Calculated properties

As1 Fe1 O1 Si1 [P4mm, #99] by r2SCAN (remark: not the ground state; doubtful: the run may have ended in a false, metastable or unconverged electronic or spin state) → ΔE_f -0.26 eV atom⁻¹
TiRuAl6 [P4/mmm] by optB88-vdW (remark: doubtful: it includes the strain energy of another functional's geometry) → ΔE_f -0.34 eV atom⁻¹
NaRhSe2 [R3m] by HSE06 → ΔE_f -0.85 eV atom⁻¹
Fe1 Ti2 [Cmcm, #63] by PBEsol → ΔE_f -0.30 eV atom⁻¹
Ag4Mg2InGa [P4/mmm] by PET-OMat-S (machine-learned potential) → ΔE_f -0.16 eV atom⁻¹
NiCu [R-3m] by HSE06 → ΔE_f 0.02 eV atom⁻¹
Ca1 O3 Si1 [P2_12_12_1, #19] by SevenNet-0+D3(BJ) (machine-learned potential) → ΔE_f -3.08 eV atom⁻¹ [expt.: Ca1 O3 Si1 (β (wollastonite), P-1): formation enthalpy = -378.6 kcal/mol (298 K)]
Ba1 Mg1 Si1 [P4/nmm, #129] by MACE-MPA-0 (machine-learned potential) → ΔE_f -0.39 eV atom⁻¹
Cu1 Lu1 Si1 [P6_3mc, #186] by PBEsol → ΔE_f -0.68 eV atom⁻¹
Cs3 Pd2 Rb1 Se4 [C2, #5] by vdW-DF3-opt2 → ΔE_f -0.94 eV atom⁻¹
Ag1 Co4 Sn1 [F-43m, #216] by MACE-MPA-0 (machine-learned potential) → ΔE_f 0.19 eV atom⁻¹
2H-MoTe2 [P6_3/mmc, #194] by r2SCAN+rVV10 → ΔE_f -0.31 eV atom⁻¹ [expt.: MoTe2 (P21/m): formation enthalpy = -84 kJ/mol (powder, 298.15 K, quoted from O'Hare and Hope)]
Ba1 Sn2 Te4 Tl2 [C2/m, #12] by LDA (remark: doubtful: it includes the strain energy of another functional's geometry) → ΔE_f -0.50 eV atom⁻¹
Ag1 Ga5 Sc3 [P-62m, #189] by PBEsol → ΔE_f -0.59 eV atom⁻¹
Bi2Ga2STe5 [R3m] by rVV10 → ΔE_f -0.19 eV atom⁻¹
Ag2 Li1 S4 Sb1 [I-4, #82] by LDA → ΔE_f -0.45 eV atom⁻¹
Ag2 Cu1 Sb1 Te4 [I-42m, #121] by PBEsol → ΔE_f 0.03 eV atom⁻¹
PtSnS2Te2 [P3m1] by HSE06+D3(BJ) → ΔE_f -0.48 eV atom⁻¹
Zr2InN MAX phase by rev-vdW-DF2 → ΔE_f -1.21 eV atom⁻¹
Ba1 F1 K1 S1 [P4/nmm, #129] by r2SCAN+D4 → ΔE_f -2.57 eV atom⁻¹
Ga1 Gd3 O1 [Pm-3m, #221] by PBEsol (remark: not the ground state) → ΔE_f -1.47 eV atom⁻¹
Al3 As4 Ga3 N2 [P3m1, #156] by HSE06 → ΔE_f -0.29 eV atom⁻¹
Au2 Br3 I1 K6 [C2, #5] by r2SCAN+D4 → ΔE_f -1.42 eV atom⁻¹
Cl6 Ga1 Lu1 Rb2 [R-3, #148] by PET-OMAD-S (machine-learned potential) → ΔE_f -1.77 eV atom⁻¹
Pd8 Zr1 [I4/mmm, #139] by HSE06 → ΔE_f -0.55 eV atom⁻¹
Al1 Cu1 Ta1 [Imma, #74] by BEEF-vdW → ΔE_f -0.26 eV atom⁻¹
Mo1 Ni2 Pt1 [Pmm2, #25] by GAM → ΔE_f -0.03 eV atom⁻¹
In2 Ir1 Rh1 [P4/mmm, #123] by SevenNet-0 (machine-learned potential) → ΔE_f -0.27 eV atom⁻¹
Au1 Sb1 Sr2 [P4/mmm, #123] by AM05 → ΔE_f -0.88 eV atom⁻¹
cubic antiperovskite Sr3PbO by optB88-vdW → ΔE_f -1.65 eV atom⁻¹
KAgF2 [P63/mmc] by r2SCAN → ΔE_f -2.01 eV atom⁻¹
Si3 Sn2 [R3m, #160] by BEEF-vdW → ΔE_f 0.17 eV atom⁻¹